We ran PBE on Fe4N (space group P-43m) and found that its volume is 11.4 Å³ per atom. Measurements on Fe4N (P-43m) find a volume of 10.89 Å³/atom (diffraction).